DFT results

[a learned potential, on a structure that the potential relaxed and DFT didn't] trigonal Ca2MgMoN4 (P3_121, trigonal): volume by a learned potential, on a structure that it relaxed and DFT didn't = 15.05 Å³ per atom, formation energy by a learned potential, on a structure that it relaxed and DFT didn't = -0.936 eV per atom, energy above rivals by a learned potential, on a structure that it relaxed and DFT didn't = 26 meV per atom
[HSE06] orthorhombic NaScTi2O6 (Pmn2_1, orthorhombic): formation energy = -3.1 eV/atom
[PBEsol] cubic LiPt2 (Fd-3m, cubic): volume = 17 Å³/atom [measured: volume = 18.29 Å³/atom (diffraction)]
[r2SCAN] rhombohedral ScHCl (R-3m, rhombohedral): magnetic moment = 0.0 μB/atom
[r2SCAN] orthorhombic NaBaOsH7 (C222_1, orthorhombic): static dielectric constant = 9
[r2SCAN+rVV10] LuHI (R-3m): magnetic moment = 0.0 μB/atom
[at 0 K, r2SCAN] Rb2PbGeBr6 (P21): largest clamped Pockels coefficient r = 3.25 pm/V, clamped n³r over the permittivity along the field in the best direction = 1.66 pm/V, largest clamped n³r = 24.3 pm/V
[r2SCAN] rhombohedral KAl(SO4)2 (R-3, rhombohedral): theoretical band gap = 6.9 eV